| Formula | Symmetry | Case | measured | Method | Remark | Result |
|---|---|---|---|---|---|---|
| WPtSe2Te2 | P3m1 | - | - | LDA+SOC | - | density of states N(E) averaged over approximately EF ± 0.2 eV 0.465 states/eV per atom |
| Ga2AlSb3 | Imm2 | +3.6% biaxial strain in the (001) plane | - | PET-MAD-S 1.6 (machine-learned potential) | - | volume 30 Å³ per atom |
| BaNi2PAs | P4mm | ferromagnetic | - | DFT (PBE) | doubtful | density of states N(E) averaged over approximately EF ± 0.4 eV 0.670 states/eV per atom; spin polarization P close to the Fermi level -22.51 % |
| Sr2NiMoO6 | Fm-3m | - | Sr2NiMoO6 (I4/m): band gap = 2.1 eV (nanostructure, optical absorption) | DFT (PBEsol) | - | theoretical band gap 0.6 eV |
| Pd3IrPt2Ge3 | Pm | (010) in-plane biaxial strain of +1.5% | - | DFT (r2SCAN) | - | unit cell dimension a 6.450 angstrom; b-axis lattice constant 3.660 angstrom; unit-cell edge length c 6.454 angstrom; ρ_calc 13.35 g/cm3; nearest-neighbor distance averaged over all atoms 2.500 angstrom; shortest Pd–neighbor distance in the first coordination shell 2.462 angstrom |
| cubic double perovskite Ba2YNbO6 | - | - | highest zone-centre phonon = 806 cm⁻¹ (powder, Raman) | RPBE | without LO-TO splitting | top zone-centre optical mode 753 cm^-1 |
| half-Heusler DyPdBi | - | - | a = 6.63 Å (half-Heusler, MgAgAs-type (C1b), powder X-ray diffraction) | DFT (PBE) | not the ground state | unit cell dimension a 6.775 angstrom; ρ_calc 10.21 g/cm3; nearest-neighbor distance averaged over all atoms 2.934 angstrom |
| Ta3AlC2 | P63/mmc | - | - | rSCAN | - | density of states N(E) averaged over approximately EF ± 0.4 eV 0.173 states/eV per atom |
| SnCd2SeTe2 | Imm2 | - | - | DFT (PBE) | - | density of states N(E) averaged over approximately EF ± 0.2 eV 0.258 states/eV per atom |
| wurtzite SiC | - | (0001) in-plane biaxial strain of +0.75% | unstrained SiC (3C (zinc blende), F-43m): highest zone-centre phonon = 797.5 cm⁻¹ (292 K, FTIR reflectance) | DFT (PBEsol) | without LO-TO splitting | top zone-centre optical mode 820 cm^-1 |
| Ti2WGe6 | C222 | (001) in-plane biaxial strain of +1.5% | - | DFT (r2SCAN) | - | volume 16 Å³ per atom |
| SrCaTi2O6 | Cmcm | (010) in-plane biaxial strain of -2.25% | - | HSEsol | - | theoretical direct band gap 3.680 eV |